First-principles data

Crystal, Symmetry, System, Functional, Remark, Maximum zone-center phonon frequency (no LO-TO splitting) [cm-1], observed
Cu3AgBr4, P-43m, -, DFT (LDA), without LO-TO splitting, 193, -
TiNF, F-43m, -, PET-MAD-S 1.6+D3(BJ) (machine-learned potential), without LO-TO splitting, 558, -
Bi2Te2Se, R-3m, -4.5% biaxial strain in the (0001) plane, SevenNet-0+D3(BJ) (machine-learned potential), without LO-TO splitting, 154, "unstrained Bi2Te2Se (R-3m): highest zone-centre phonon = 157.7 cm⁻¹ (8 K, Raman scattering)"
ThPt5, P6/mmm, -, DFT-PBEsol, without LO-TO splitting, 239, -
PbSnCl6, R3, -, PET-OMat-S+D3(BJ) (machine-learned potential), without LO-TO splitting, 286, -
PtCoSe2, R-3m, -, PET-OMAD-S (machine-learned potential), without LO-TO splitting, 307, -
In2GaAlSe6, P-6m2, -, DFT-PBE, without LO-TO splitting, 330, -
Sn4CdS5, I-4m2, -, vdW-DF-C09, doubtful: it relaxed to a cell whose proportions differ from the given one's by over 8%; without LO-TO splitting, 291, -
MnP-type PtGe, Pnma, -, DFT-PBEsol, without LO-TO splitting, 252, -
Ba2HfTiSe6, P-3m1, -, SevenNet-l3i5 (machine-learned potential), without LO-TO splitting, 242, -
3C-SiC, -, -1% equibiaxial strain in (111), Tersoff (force field), without LO-TO splitting, 1018, "unstrained SiC (3C (zinc blende), F-43m): highest zone-centre phonon = 797.5 cm⁻¹ (292 K, FTIR reflectance)"
PtSe2, -, 2D sheet, DFT-PBE, without LO-TO splitting, 227, -
Cd4MgSe5, I-4m2, -, DFT-PBEsol, without LO-TO splitting, 295, -
zinc-blende ZnSe, -, -, DFT (r2SCAN), without LO-TO splitting, 204, "highest zone-centre phonon = 205 cm⁻¹ (zinc blende, powder, 300 K, Raman scattering)"
ZrNBr, -, "2D sheet, isotropic in-plane strain of +2%", DFT (LDA), without LO-TO splitting, 616, -
wurtzite CdTe, P63mc, -, DFT-PBE, without LO-TO splitting, 139, CdTe (F-43m): highest zone-centre phonon = 141 cm⁻¹ (Raman scattering)
Cd4SSeTe2, Pm, at 4 gigapascals, MACE-MPA-0 (machine-learned potential), without LO-TO splitting, 264, -
IrHf2VO8, Cmm2, -, MACE-MPA-0 (machine-learned potential), without LO-TO splitting, 705, -
LaCuNCl, R3m, -, PET-MAD-S 1.6 (machine-learned potential), without LO-TO splitting, 672, -
Al5As2Sb3, I-4m2, +1% equibiaxial strain in (001), PBE+D3(BJ), without LO-TO splitting, 355, -
TaS2, -, 2D sheet, DFT-PBE, without LO-TO splitting, 365, -
Hf3TiS4Se4, P3m1, -, PET-MAD-S 1.6+D3(BJ) (machine-learned potential), without LO-TO splitting, 331, -
CuInSe2, P-4m2, at 2 GPa, DFT-PBE, without LO-TO splitting, 207, CuInSe2 (I-42d) at ambient pressure: highest zone-centre phonon = 212 cm⁻¹ (unpolarised far-infrared reflectivity)
L10 NiCu, P4/mmm, "(100)-plane biaxial strain: +4.5%, cell clamped out of plane", DFT-PBE, without LO-TO splitting, 216, -
Al3PAs2, Imm2, [010] axis strained uniaxially by -2%, DFT-PBEsol, without LO-TO splitting, 424, -
Li4AsH, I4_1/a, -, r²SCAN+D3(BJ)-ATM, without LO-TO splitting, 965, -
γ-InSe, -, "+3% strain along [0001], no Poisson relaxation", optB88-vdW, without LO-TO splitting, 215, "unstrained InSe (γ (3R), R3m): highest zone-centre phonon = 225 cm⁻¹ (single crystal, A1 nonpolar mode, Raman scattering)"
NaAg2, Fd-3m, -, vdW-DF-cx, without LO-TO splitting, 233, -
La2ScGaO6, P4/mmm, -, MACE-MPA-0 (machine-learned potential), without LO-TO splitting, 711, -
zinc-blende AlAs, F-43m, -, DFT-PBEsol, without LO-TO splitting, 354, "highest zone-centre phonon = 363 cm⁻¹ (zinc blende, Raman)"
NbRuCo2, P4/mmm, -, DFT-PBE, without LO-TO splitting, 227, -
GaAlNP, P3m1, -1% equibiaxial strain in (10-10), PET-OMAD-S (machine-learned potential), without LO-TO splitting, 673, -